[DFT-r2SCAN] MgF2 (Imma), started as C2/m: calculated E_g = 7.26 eV [lab value: MgF2 (P42/mnm): band gap 12.4 eV (reflectance)]
[HSE06@PBE] HfZrS2Se2 (Pm), +2.4% uniaxial strain along [010]: calculated E_g = 1.29 eV
[PBE0@PBE] Cd3S2Se (P3m1), -3% biaxial strain in the (0001) plane, other dimensions held: calculated E_g = 2.29 eV
[DFT-HSE06] Si3GeC2 (Cc), +2.4% biaxial strain in the (001) plane: calculated E_g = 0.92 eV
[DFT-HSE06] In2BAlN4 (I-4), +2% biaxial strain in the (001) plane, other dimensions held: calculated E_g = 2.28 eV
[LAK] WMo2S6 (Cm), +1.5% uniaxial strain along [010]: calculated E_g = 0.97 eV
[DFT-r2SCAN] InSn (Cmme), -3% biaxial strain in the (100) plane: calculated E_g = 0.00 eV [lab value: unstrained InSn (phase not stated): band gap 0 eV (a metal, no gap)]
[DFT (LDA)] ZrSn2PtSe8 (C2/m) (remark: doubtful: the gap is so narrow that the bands may be crossed or inverted): calculated E_g = 0.09 eV
[GLLB-SC] InGaN2 (Cm), +1.6% uniaxial strain along [100], other dimensions held: calculated E_g = 0.91 eV [lab value: In0.5Ga0.5N (alloy, wurtzite, P63mc): band gap 1.75 eV (film, 295 K, optical absorption)]
[r2SCAN+D3(BJ)] trigonal Te (P3121): calculated E_g = 0.30 eV [lab value: band gap 0.32 eV]
[GW (G0W0 from PBE)] hexagonal GaN, -0.5% uniaxial strain along [0001]: calculated E_g = 3.14 eV [lab value: unstrained GaN (P63mc): band gap 3.34 eV]
[DFT-PBE] Tl2ClBr (R-3m): calculated E_g = 2.05 eV
[DFT-HSE06] WMoS4, 2D sheet, -0.75% uniaxial strain along a shortest lattice vector: calculated E_g = 2.27 eV
[HSEsol] OsRu3As8 (C2/m), on the lattice of OsRu3P8 (remark: doubtful: the step to a band edge, which was taken from another method's bands, may not hold here): calculated E_g = 1.08 eV
[DFT-PBE] Ba3SrZr2Hf2O12 (I4mm): calculated E_g = 3.29 eV
[DFT-PBE] MgAs2O6 (Cmmm) (remark: doubtful: the gap is so narrow that the bands may be crossed or inverted): calculated E_g = 0.08 eV
[GW (G0W0 from LDA)] HfGeO4 (Cmmm): calculated E_g = 3.34 eV
[PW91+SOC] CoAg (P63/mmc), spins ferromagnetic: calculated E_g = 0.00 eV
[HSE06@PBE] α-GeSe (Pnma), -0.8% biaxial strain in the (100) plane: calculated E_g = 0.94 eV [lab value: unstrained GeSe (Pnma): band gap 1.0 eV (single crystal, optical absorption)]
[HSE06@PBE] Ge3Si3N8 (Pm), +3% biaxial strain in the (100) plane: calculated E_g = 3.87 eV
[PW91+SOC] HfMoN2 (P-6m2): calculated E_g = 0.00 eV
[WC] Co4Pd3Ni (Amm2), -3% biaxial strain in the (001) plane, other dimensions held: calculated E_g = 0.00 eV
[DFT-r2SCAN] InGaS2, 2D sheet, -0.5% biaxial strain in its plane: calculated E_g = 2.48 eV
[DFT-PBEsol] AgBi3 (Cmmm): calculated E_g = 0.00 eV
[DFT-PBEsol] MnO2 (Fd-3m), -1.5% biaxial strain in the (001) plane: calculated E_g = 0.22 eV [lab value: unstrained MnO2 (β): band gap 0.26 eV (thermal gap from intrinsic conduction, intrinsic conductivity vs temperature)]
[rev-vdW-DF2] AlB5N6 (Amm2): calculated E_g = 3.02 eV
[GW (G0W0 from PBE)] InOBr (Pmmn), +1.5% uniaxial strain along [010]: calculated E_g = 3.40 eV
[MS2] La2ZnTi3O10 (I-4m2), +1.6% biaxial strain in the (110) plane, other dimensions held: calculated E_g = 2.41 eV
[HSE06@PBE] InGa3O6 (R-3): calculated E_g = 3.69 eV [lab value: (In0.25Ga0.75)2O3 (alloy): band gap 4.55 eV (film)]
[GW (G0W0 from PBEsol)] CO2 (P3221), at 10 GPa: calculated E_g = 9.23 eV
[PBE0@PBE] zinc blende GeC, +1% biaxial strain in the (001) plane: calculated E_g = 2.82 eV
[GW (G0W0 from PBE)] AlGa2P3 (I-4m2), +1% biaxial strain in the (001) plane: calculated E_g = 2.07 eV